| Crystal | Symmetry | Case | measured | Functional | Remark | Result |
|---|---|---|---|---|---|---|
| ZrOsSb | F-43m | - | - | PBEsol, Reuss's bound at 300 K | - | Reuss-averaged bulk modulus at 300 K (PBEsol) 156 GPa |
| RbRh2Sb2 | I4/mmm | - | - | anisotropic Eliashberg theory in PBEsol | - | critical temperature within the anisotropic Migdal–Eliashberg formalism 0.0 K |
| Li2AuSn2 | I41/amd | - | - | phonons alone in PBEsol, at 300 K | - | electron λ_mfp(300 K) 11.1 nm |
| ScCuH | P4/nmm | - | - | GGA-PBEsol | - | density 5.18 g/cm³; density of states at the Fermi energy 0.35 per eV per atom |
| Ca3Au6Ga5 | Immm | - | - | PBEsol, at 300 K with vibrations | - | atomic volume at 300 K with phonon contributions (PBEsol) 19.51 Å3/atom |
| TlAgSe | Pnma | - | volume = 25.11 Å³/atom (diffraction) | r2SCAN+rVV10 | - | volume per atom 24.1 Å3/atom |
| uranyl bromide (UO2Br2) | I4/mmm | temperature: 600, doping: 20 | - | r²SCAN | - | ratio of best-axis to polycrystalline power factor (p-type) 1.40 |
| rutile manganese(II) fluoride | P42/mnm | - | volume = 13.10 Å³/atom (diffraction) | HSE | - | volume per atom 13.2 Å3/atom |
| Li3AgS2 | Ibam | gap: HSE06, wavelength: 589, thickness: 500 | - | r2SCAN+rVV10 with independent particles and HSE06's gap, at long wavelengths | - | n(0) (IPA) 2.18; Δn(ω→0) in the IPA 0.014 |
| NaAcS2 | R-3m | - | - | r²SCAN | without LO-TO splitting | highest optical phonon frequency at Γ 238 cm^-1 |
| 4H-cadmium bromide | - | - | - | r2SCAN+rVV10 | - | calculated E_P at the smallest direct gap 0.00 eV |
| RbAlMo2O8 | P-3m1 | - | - | r2SCAN+rVV10 | - | net magnetization 0.00 μB/atom |
| CsAg3Te2 | C2/m | - | - | r²SCAN | - | calculated electronic band gap 0.75 eV |
| Ti3CrNiH5 | Imm2 | - | - | r²SCAN | - | largest local moment 2.40 μB; magnetic polarization J 0.00 T; absolute value of the spin polarization at E_F 0.0 %; energetic preference for ferromagnetism over the lowest-lying alternative ordering -50 meV per magnetic atom |
| rhombohedral barium titanate | - | - | - | G₀W₀@r2SCAN, before the exciton | - | calculated QP gap E_g (G₀W₀, no e–h interaction) 4.25 eV |
| RbCu3Cl4 | C2 | - | - | r2SCAN+rVV10 | - | calculated electronic band gap 2.23 eV |
| NaLiI2 | Pmn21 | - | - | r²SCAN | - | largest squared coupling factor of the longitudinal thickness mode 20.4 %; piezoelectric charge coefficient d_33 along the direction of its maximum 65.3 pC/N; largest e_33 over all crystal orientations 0.57 C m⁻²; largest g_33 over all crystal orientations 521.1 mV m/N; d_h 22.6 pC/N; maximum shear-mode piezoelectric charge coefficient 67.9 pC/N |
| Ra2LuSbO6 | Fm-3m | - | - | r2SCAN, with polar phonons by Feynman's polaron | - | effective mass of the large electron polaron 0.458 mₑ; m_pol* (large hole polaron) 14.439 mₑ |
| CsAgCdSe2 | P21/c | temperature: 300 | - | r2SCAN+rVV10 | - | largest eigenvalue of κ_lat (r2SCAN, phonon BTE, T = 300 K) 0.62 W m⁻¹ K⁻¹; direction-averaged phonon thermal conductivity of the isotopically pure crystal at 300 K from the Boltzmann transport equation with r2SCAN 0.57 W m⁻¹ K⁻¹; Γ_4ph/Γ_total of heat-carrying phonons at 300 K (r2SCAN, BTE) 15 %; phonon MFP at 50% of cumulative κ_L at 300 K from the Boltzmann transport equation with r2SCAN 24.8 nm; aa component of the lattice thermal conductivity tensor at 300 K (BTE with r2SCAN force constants) 0.61 W m⁻¹ K⁻¹; component of the lattice thermal conductivity tensor along b at 300 K (DFT-r2SCAN, BTE) 0.57 W m⁻¹ K⁻¹ |
| CrSI | P42/mmc | - | - | r2SCAN+rVV10 | - | E_form -0.83 eV/atom |
| TiCuGaSi | Pmmm | - | - | r2SCAN+rVV10 | - | E_form -0.38 eV/atom |
| uranium trisilicide (USi3) | Pm-3m | - | - | anisotropic Eliashberg theory in PBEsol | - | critical temperature within the anisotropic Migdal–Eliashberg formalism 0.0 K |
| ScGaO3 | C2/m | - | - | r²SCAN | - | density 4.59 g/cm³; signed distance to the hull of all other phases (positive above) 0 meV atom⁻¹; cohesion energy 6.05 eV/atom |
| La2GeI2 | R-3m | - | - | rev-vdW-DF2 | - | calculated minimum direct band gap 0.36 eV |